First-principles data

Cu2CoSnS4 (copper cobalt tin sulfide) [I-42m, No. 121]; r²SCAN; heat of formation: -0.47 eV per atom
CsCl-type RhHf; GGA-PBE; lattice parameter a: 3.271 Å; vs measured: a = 3.227 Å (experimental value quoted from Pearson's Handbook)
CdCl2-type cobalt(II) chloride [R-3m, No. 166]; PBE0; high-frequency dielectric constant ε∞: 2.95
CdCl2-type nickel(II) chloride; PBE+U; Ni spin moment: 1.70 μ_B; vs measured: ordered moment 2.11 μB (for Ni)
fluorite cadmium fluoride [Fm-3m, No. 225]; vdW-DF3-opt2; lattice parameter a: 5.411 Å; vs measured: a = 5.4 Å (fluorite, 298 K)
B2 thallium(I) bromide; r2SCANh; high-frequency dielectric constant ε∞: 5.26; vs measured: electronic permittivity 5.4 (square of refractive index)
AlHfAu2 [Fm-3m, No. 225]; HSEsol; lattice parameter a: 6.531 Å; vs measured: a = 6.55 Å (Cu2AlMn type, from two-phase alloy of this nominal composition, X-ray powder diffraction)
orthorhombic palladium diselenide; optB88-vdW (remark: without LO-TO splitting); highest Γ-point phonon frequency: 243 1/cm; vs measured: highest zone-centre phonon 271.5 cm⁻¹ (orthorhombic puckered pentagonal layered, 300 K, Raman)